Cs2CdPbBr6 (Fm-3m) was studied in PBEsol+D3, where its average volume per atom equals 35.7 Å³ per atom.
A sheet of BiTeCl (+1.6% uniaxial strain along a shortest lattice vector, other dimensions held) was studied in HSE06+D3(BJ), where its computed Eg^dir equals 2.439 eV.
Within PBE+U, V7FeO12 (Cm) is found to have a ΔHf of -2.29 eV per atom.
Within MACE-MPA-0 (machine-learned potential), VC (P-6m2) (ε_biax = -1% in the (0001) plane) is found to have a total energy per atom referenced to zero strain of 3.018 meV/atom and an average in-plane stress (tensile positive) of -5.165 GPa.
Within SevenNet-l3i5 (machine-learned potential), Sn3Ge3N8 (P-6) is found to have a C44 of 43.86 GPa, a polycrystalline Poisson's ratio ν (Hill average) of 0.304, an empirically estimated Vickers hardness of 7.786 GPa, a polycrystalline longitudinal elastic wave velocity vl of 5.780 km/s, a shear sound speed (polycrystalline) of 3.070 km/s and a Debye temperature ΘD from the average sound velocity of 415.3 K.
As measured, WS2 (P63/mmc) has a bulk modulus of 61 GPa. Within optB86b-vdW, tungstenite (WS2) (P63/mmc) is found to have a compression modulus of 59 GPa.
SiC7 (P-43m) (ε_biax = +1% in the (001) plane) was studied in GW (G₀W₀@PBE), where its computed Eg^dir equals 3.748 eV.
Within HSE06@PBE, orthorhombic ZnSiN2 (Pna21) (+2% biaxial (010) strain at constant perpendicular cell length) is found to have a computed band gap of 4.31 eV.
HfZrTiSiO8 (P2) (+2% biaxial (100) strain at constant perpendicular cell length) was studied in DFT-LDA, where its me* equals 1.01 m0.
Within DFT (PBEsol), MoC2 (P6222) is found to have an electronic DOS in a window of about ±0.2 eV centered on the Fermi energy of 0.357 states/eV per atom.
Cs2Cd2Br3Cl3 (R-3m) was studied in DFT-LDA, where its average volume per atom equals 28.9 Å³ per atom.
A two-dimensional structure of ordered W0.25Mo0.75O3 (-1% in-plane biaxial strain) was studied in r2SCAN meta-GGA, where its hole effective mass mh* harmonically averaged over directions equals 1.155 m0, its total energy per atom referenced to zero strain equals 1.903 meV/atom and its mean in-plane 2D stress (positive = tensile) equals -2.262 N/m.
Ga2AlP3 (I-4m2) was studied in DFT (PBEsol), where its calculated density equals 3.550 g/cm³, its avg. NN distance rNN equals 2.358 Å, its lattice constant a equals 3.854 Å, its lattice parameter c equals 16.33 Å and its mean bond length between the P site and its 4 nearest neighbours equals 2.359 Å.
Within DFT (PBE), Cs2AgAuI3Cl3 (Amm2) (33% unlike-species pairs, Amm2 ordering) is found to have a ΔHf of -0.98 eV per atom.
ordered NiGe0.5Si0.5 (P21/m) (ε_biax = -1% in the (001) plane) was studied in r2SCAN meta-GGA, where its electronic DOS in a window of about ±0.4 eV centered on the Fermi energy equals 0.273 states/eV per atom.
Within MACE-MPA-0 (machine-learned potential), FeSi (Pm-3m) is found to have a relative energy E_rel (reference: P213 structure) of -11.32 meV/atom.
Within optB88-vdW, LuGaAl2O6 (C2/m) is found to have a computed Eg^dir of 3.817 eV.
NbReP (Pnma) was studied in SevenNet-l3i5 (machine-learned potential), where its Voigt–Reuss–Hill shear modulus equals 49.77 GPa, its VRH Young's modulus equals 141.1 GPa, its polycrystalline Poisson's ratio ν (Hill average) equals 0.417, its polycrystalline longitudinal elastic wave velocity vl equals 5.508 km/s, its shear sound speed (polycrystalline) equals 2.078 km/s and its Debye temperature ΘD from the average sound velocity equals 285.3 K.
A two-dimensional structure of BiSbSeTe2 was studied in DFT (PBEsol), where its hole effective mass mh* harmonically averaged over directions equals 0.294 m0.
In experiments on Cu (Fm-3m), the volume is 11.83 Å³/atom (diffraction). Within MACE-MPA-0 (machine-learned potential), Cu (Im-3m) is found to have an average volume per atom of 12.1 Å³ per atom.
MoFe (Cmmm) was studied in DFT (PBE), where its electronic DOS in a window of about ±0.4 eV centered on the Fermi energy equals 0.833 states/eV per atom and its max. atomic spin moment ms equals 2.096 μB.
Ga2PSb (P-4m2) was studied in PBEsol+D3(BJ), where its computed Eg^dir equals 0.227 eV.
In4PAsSb2 (I-4) was studied in MACE-MPA-0 (machine-learned potential), where its Voigt–Reuss–Hill shear modulus equals 18.44 GPa, its VRH Young's modulus equals 48.80 GPa, its C11 equals 60.42 GPa, its C12 equals 39.16 GPa, its C13 equals 38.79 GPa and its C33 equals 59.32 GPa.
Measurements on PbO (phase not stated) find a density of 9.5 g/cm³ (given as relative density). Within rev-vdW-DF2, PbO (Pmn21) is found to have a lattice constant a of 3.528 Å, a cell length b of 6.056 Å, a calculated density of 9.718 g/cm³, an avg. NN distance rNN of 2.250 Å and a min. O–1NN distance of 2.250 Å.
Fe3SSe2 (P63/mmc) was studied in DFT (PBE), where its electronic DOS in a window of about ±0.4 eV centered on the Fermi energy equals 1.092 states/eV per atom, its spin polarization near the Fermi level equals -46.70 %, its max. atomic spin moment ms equals 2.718 μB and its energy relative to the P-6m2 ordering equals -4.695 meV/atom.
ordered NbAs0.5P0.5 (Imm2) (+0.75% uniaxial strain parallel to [001]) was studied in DFT (PBEsol), where its total energy per atom referenced to zero strain equals 0.478 meV/atom and its tension-positive uniaxial stress equals 1.380 GPa.
Ti3Nb (Amm2) was studied in DFT (PBE), where its average volume per atom equals 17.6 Å³ per atom.
Na2MnCl4 (Pbam) (-3% uniaxial strain parallel to [001]) was studied in DFT (PBE) (remark: doubtful), where its hole effective mass mh* harmonically averaged over directions equals 3.056 m0.
Within MACE-MPA-0 (machine-learned potential), NiPtCd2Al8 (P2/m) (ε_biax = +1.5% in the (001) plane) is found to have an average volume per atom of 18.9 Å³ per atom.
A sheet of MoTe2 was studied in DFT-LDA, where its average in-plane Young's modulus of the sheet equals 88.97 N/m.
Within DFT (PBE), ordered Hf0.25Zr0.75O2 (C2/m) is found to have a computed Eg^dir of 3.635 eV.
Within r2SCAN+D3(BJ), GaBP2 (P3m1) is found to have a hole effective mass mh* harmonically averaged over directions of 0.323 m0.